First-principles data

## ordered Ge<sub>0.25</sub>Si<sub>0.75</sub>O<sub>2</sub> [P321], (0001) plane strained biaxially by +2%
DFT-PBEsol results
energy difference ΔE with respect to the unstrained lattice: 2.035 meV per atom
direction-averaged in-plane stress σ<sub>ip</sub> (positive for tension): 1.161 GPa

## yttrium tantalate [P-4m2]
DFT-PBEsol results
E<sub>f</sub>: -3.15 eV atom⁻¹
lab value: YTaO4 (M' monoclinic, P2/c): formation enthalpy = -2067 kJ/mol (powder, 298 K, oxide melt solution calorimetry with literature oxide enthalpies)

## TiSn<sub>2</sub>S<sub>3</sub>Se<sub>3</sub>, nanosheet
DFT-r2SCAN results
hole effective mass (harmonic mean over directions): 0.232 mₑ

## Ta4WMoC6 [P3m1]
DFT-PBEsol results
near-Fermi-level density of states (DOS, window half-width ≈ 0.4 eV): 0.386 states/eV per atom

## thorium oxide [Fm-3m]
PBEsol+D3(BJ)-ATM results
effective mass of electrons: 1.47 mₑ

## PbGeMoO<sub>6</sub> [P312]
rVV10 results
remark: doubtful
effective mass of electrons: 0.65 mₑ

## GeSb<sub>2</sub>Se<sub>2</sub>Te<sub>2</sub> [R3m]
DFT (LDA) results
remark: doubtful: the gap is so narrow that the bands may be crossed or inverted
calculated min. direct gap: 0.105 eV

## tetranickel nitride [Pm-3m]
DFT-PBE results
D<sub>calc</sub>: 7.960 g cm⁻³
mean nearest-neighbor separation: 2.020 angstrom
a-axis lattice constant: 3.730 angstrom
smallest separation between any nickel atom and another atom: 1.865 angstrom
lab value: a = 3.72 Å (cubic, Fe4N type)

## AlCu [R-3m]
DFT-PBE results
near-Fermi-level density of states (DOS, window half-width ≈ 0.2 eV): 0.324 states/eV per atom
average v<sub>F</sub>: 9.232 10⁵ m/s
orientationally averaged unscreened plasma frequency: 8.306 eV
in-plane Drude plasma frequency: 8.656 eV
c-axis Drude plasma frequency: 7.558 eV
ρ<sub>0λ</sub> averaged over transport directions: 7.531 10⁻¹⁶ Ω m²

## purple plague (AuAl2) [Fm-3m], on the lattice of AuGa2
CHGNet 0.3.0 (machine-learned potential) results
longitudinal acoustic velocity (polycrystalline average): 3.311 km s⁻¹
speed of sound (shear waves, polycrystal): 0.846 km s⁻¹
elastic-constant Debye temperature T<sub>D</sub>: 106.0 K
lab value: unstrained AuAl2 (Fm-3m): Debye temperature = 192 K (from 197Au recoil-free fraction, Mössbauer recoil-free fraction)

## Ba<sub>3</sub>ZrTi<sub>2</sub>O<sub>9</sub> [P4/mmm], (100) plane strained biaxially by -1.5%
DFT-PBEsol results
cell parameter along the c axis: 11.89 angstrom
D<sub>calc</sub>: 6.336 g cm⁻³
mean nearest-neighbor separation: 2.135 angstrom
minimum distance from Ba to its nearest neighbors: 2.768 angstrom
first-shell Ba bond distance (max.): 2.928 angstrom
relative change in the (100) interplanar spacing: 0.964 %

## FePtPdNi [Pmmm]
LDA (VWN) results
near-Fermi-level density of states (DOS, window half-width ≈ 0.2 eV): 0.960 states/eV per atom
average v<sub>F</sub>: 3.033 10⁵ m/s
electron spin polarization in an energy window around E<sub>F</sub>: -54.07 %
largest single-site spin moment (m<sub>max</sub>): 3.079 μB

## ordered InAs<sub>0.5</sub>Sb<sub>0.5</sub> [P-4m2], same cell size and shape as In<sub>2</sub>PSb
DFT-PBEsol results
calculated band gap: 0.00 eV
lab value: InAs0.5Sb0.5 (alloy, zinc blende, F-43m): band gap = 0.11 eV (film, 5 K, magneto-infrared transmission)

## Pd<sub>3</sub>Co<sub>3</sub>GeSi<sub>2</sub> [P-6]
DFT-PBE results
volume: 13.1 Å³/atom

## ordered Zr<sub>0.5</sub>Ti<sub>0.5</sub>Te<sub>2</sub>, nanosheet, +3% in-plane biaxial strain
DFT (LDA) results
remark: doubtful
near-Fermi-level density of states (DOS, window half-width ≈ 0.2 eV): 0.309 states/eV per atom

## ScTiO3 [R3m]
MACE-MPA-0 (machine-learned potential) results
min. optical phonon freq. at Γ (imag. as negative): -89.29 cm^-1

## SrPdO2 [P4/mmm]
AM05 results
near-Fermi-level density of states (DOS, window half-width ≈ 0.2 eV): 0.530 states/eV per atom
average v<sub>F</sub>: 2.544 10⁵ m/s

## Li<sub>2</sub>Be<sub>2</sub>CTe [P4mm]
DFT-PBE results
remark: without LO-TO splitting
highest-frequency Γ mode without LO–TO splitting: 850 cm^-1

## TiTaAl<sub>4</sub> [Amm2]
DFT-PBE results
E<sub>f</sub>: -0.30 eV atom⁻¹

## Pd2GeSi [Pmn21], +0.75% biaxial strain in the (001) plane
DFT-PBEsol results
volume: 15.3 Å³/atom

## BaPb2Zr3O9 [Amm2], +1% uniaxial strain along [100]
PET-OMAD-S (machine-learned potential) results
volume: 14.6 Å³/atom

## LiLaHfTiO<sub>6</sub> [F-43m], pressurized to 5 GPa
DFT-r2SCAN results
effective mass of electrons: 0.65 mₑ

## AgIn2 [R3m], +1.5% uniaxial strain along [11-20], other dimensions held
DFT-PBE results
mean nearest-neighbor separation: 2.968 angstrom
minimum distance from In to its nearest neighbors: 2.966 angstrom
first-shell In bond distance (max.): 3.506 angstrom

## InAl7N8 [P3m1]
LAK results
effective mass of electrons: 0.62 mₑ

## AuGa<sub>2</sub> [Fm-3m]
DFT (LDA) results
calculated band gap: 0.00 eV
lab value: band gap = 0 eV (CaF2 type, a metal, no gap)

## ordered W<sub>0.25</sub>Mo<sub>0.75</sub>C [Imm2]
DFT-PBEsol results
near-Fermi-level density of states (DOS, window half-width ≈ 0.2 eV): 0.194 states/eV per atom

## ordered In<sub>0.5</sub>GaAl<sub>0.5</sub>O<sub>3</sub> [R3]
HSE06@PBE results
calculated min. direct gap: 4.142 eV

## ordered AlP<sub>0.6</sub>As<sub>0.4</sub> [R3m]
DFT-r2SCAN results
hole effective mass (harmonic mean over directions): 0.378 mₑ

## Mn<sub>2</sub>FeCo<sub>3</sub>Ni<sub>6</sub> [Pmm2], +1.6% equibiaxial strain in (001), other strain components zero
DFT-PBE results
mean nearest-neighbor separation: 2.520 angstrom
minimum distance from Mn to its nearest neighbors: 2.518 angstrom
first-shell Mn bond distance (max.): 2.566 angstrom

## ZnTi<sub>2</sub>P<sub>2</sub>Cl<sub>2</sub> [Cm]
PET-OMat-S (machine-learned potential) results
remark: without LO-TO splitting
highest-frequency Γ mode without LO–TO splitting: 382 cm^-1

## Zn4S3Se [P3m1]
Stillinger-Weber (force field) results
volume: 20.6 Å³/atom

## magnesium orthosilicate [Fd-3m], -1.6% [110] uniaxial strain
DFT (LDA) results
volume: 9.1 Å³/atom
lab value: unstrained Mg2SiO4 (Fd-3m): volume = 9.36 Å³/atom (diffraction)